Calculated properties

- LiMn₂IO₆ (R3, #146): DFT-HSE06 largest spin moment on one atom 4.245 μB
- Mg₂CdZnO₄ (I4̄2m, #121): DFT-HSE06 mean electron mass 0.30 m_e
- SrPdCu4 (P-6m2): DFT-r2SCAN volume 16 Å³/atom
- PbCdSe2 (Pmc21): PET-OMAD-S (machine-learned potential) (remark: without LO-TO splitting) top optical phonon 191 cm-1
- Si₂Ge₃C (Imm2, #44), -0.5% biaxial strain in the (001) plane: GFN1-xTB (tight binding) lowest optical phonon at the zone centre (negative if imaginary) 72.44 cm⁻¹
- Cu2OSe (I-42d): DFT-r2SCAN energy of formation -0.3 eV/atom
- Ba₃CaSn₂Bi₂ (Fmmm, #69): r2SCAN+SOC density of states within about 0.4 eV of the Fermi level 0.493 states/eV per atom
- Li₂BaGeSe₂S₂ (Fmm2, #42): DFT-PBEsol volume 23 Å³/atom
- La₂Ir₂Ni (Immm, #71): DFT-r2SCAN lowest optical phonon at the zone centre (negative if imaginary) 64.65 cm⁻¹
- BaAgZn₂Ga (Imm2, #44), at 1 GPa: DFT-r2SCAN volume 22 Å³/atom
- Nb₄N₂PAs (P6̄m2, #187): TM density of states within about 0.2 eV of the Fermi level 0.496 states/eV per atom
- Rb3Cr3Se5S (Cm): DFT-HSE06 net moment 0.8 μB/atom
- CaIrSn (P4/nmm, #129), +1.5% biaxial strain in the (001) plane: DFT-PBEsol calculated band gap 0.0 eV
- RbVCl₆ (C2/m, #12): PET-OMat-S (machine-learned potential) (remark: doubtful: it relaxed to a cell whose proportions differ from the given one's by over 8%; without LO-TO splitting) top optical phonon 343 cm-1
- W₃Mo₅ (P4/mmm, #123), on the lattice of W3Cr5: MACE-MPA-0 (machine-learned potential) lowest optical phonon at the zone centre (negative if imaginary) 93.83 cm⁻¹
- SnGeO₄ (Cmmm, #65), -1.5% biaxial strain in the (001) plane: evGW@r2SCAN calculated smallest direct gap 3.955 eV
- In₃Al₂As₃Sb₂ (R3m, #160): DFT-PBEsol (remark: without LO-TO splitting) top optical phonon 352 cm-1
- MgZnO2 (P4/nmm), at 4 GPa: WC calculated smallest direct gap 3.198 eV; vs experiment: MgZnO2 (alloy, P63mc): band gap = 4.5 eV (film)
- LaAlF₆ (Fm3̄m, #225): DFT-r2SCAN (remark: doubtful: two programs disagree under PBEsol) calculated band gap 7.2 eV
- 211 MAX phase Ta₂AlC, -1% biaxial strain in the (11-20) plane: DFT-PBEsol volume 14 Å³/atom
- AgAl₂O₃Cl (Cm, #8): DFT-PBEsol (remark: without LO-TO splitting) top optical phonon 858 cm-1
- Ba₂PdH₄ (I4/mmm, #139): DD-PBE0 calculated smallest direct gap 2.659 eV
- L12 PdCu₃: DFT-r2SCAN electron-phonon coupling constant λ 0.130, electrons' mean free path at 300 K 31.65 nm
- antiperovskite ZnCo₃N: r2SCAN+rVV10 volume 10 Å³/atom
- Ni₃B (R3̄c, #167): SevenNet-l3i5 (machine-learned potential) elastic constant C44 65.73 GPa, Poisson's ratio (Hill average) 0.368, longitudinal speed of sound in a polycrystal 5.813 km/s, transverse speed of sound in a polycrystal 2.660 km/s, elastic Debye temperature 416.8 K
- CsRbLi₂Te₂ (P4mm, #99): GW (G0W0@r2SCAN) calculated band gap 3.8 eV
- Rb₃KTe₂ (P4̄m2, #115): DFT-PBEsol static permittivity 6
- BaGa₂Sb (P4mm, #99): DFT-PBEsol density of states within about 0.2 eV of the Fermi level 0.339 states/eV per atom, mean Fermi velocity 4.970 10⁵ m/s, shear modulus (Hill average) 20.63 GPa, Young's modulus (Hill average) 52.06 GPa, elastic constant C11 58.27 GPa, elastic constant C12 18.98 GPa
- BeZnCdTe₃ (Cc, #9): DFT-r2SCAN calculated band gap 2.1 eV
- LaInF₆ (Fm3̄m, #225): BEEF-vdW (remark: doubtful) hole mass (harmonic mean over directions) 5.765 m_e
- ScIn2AlN4 (Amm2), at 4 GPa: DFT-r2SCAN (remark: without LO-TO splitting) top optical phonon 675 cm-1
- Sn₄PbGeSi₂ (I4̄, #82): DFT (LDA) bulk modulus 55 GPa